Calculated properties

PET-MAD-S 1.6 (machine-learned potential) predicts that monoclinic TaMoAs<sub>3</sub> (space group C2/m, #12) (remark: without LO-TO splitting) has a top optical phonon of 303 cm⁻¹.

DFT (LDA) gives BaIr2P2 (space group I4/mmm) a density of states within about 0.2 eV of the Fermi level of 0.517 states/eV per atom.

DFT-PBEsol gives TaNbMo2 (space group Pmmm) (+3% shear strain between [010] and [001]) a density of states within about 0.2 eV of the Fermi level of 0.645 states/eV per atom, a mean Fermi velocity of 6.848 10⁵ m/s, an energy relative to the unstrained cell of 4.893 meV/atom and a shear stress of 3.329 GPa.

MACE-MPA-0 (machine-learned potential) predicts that orthorhombic Cu<sub>3</sub>Ni<sub>2</sub>Co (space group Pmmm, #47) (uniaxial [010] strain of -2%) has a volume of 11.4 Å³ per atom.

PET-MAD-S 1.6 (machine-learned potential) predicts that 2H-copper scandium oxide has a volume of 12.7 Å³ per atom. Experiment gives it a volume of 12.78 Å³/atom (200 K, diffraction).

PET-OMat-S (machine-learned potential) gives orthorhombic PdFeB<sub>2</sub> (space group Imma, #74) a volume of 9.2 Å³ per atom.

DFT-PBE predicts that tetragonal ZrHfPb<sub>2</sub>O<sub>6</sub> (space group P4/mmm, #123) has a density of 8.933 g/cm³, a mean distance to the nearest neighbour of 2.252 Å, a lattice constant a of 4.169 Å, a lattice constant c of 8.342 Å and a mean distance from the Hf site to its 6 nearest neighbours of 2.080 Å.

DFT-PBEsol predicts that orthorhombic WTa<sub>3</sub>O<sub>8</sub> (space group Cmmm, #65) has a density of states within about 0.4 eV of the Fermi level of 0.418 states/eV per atom.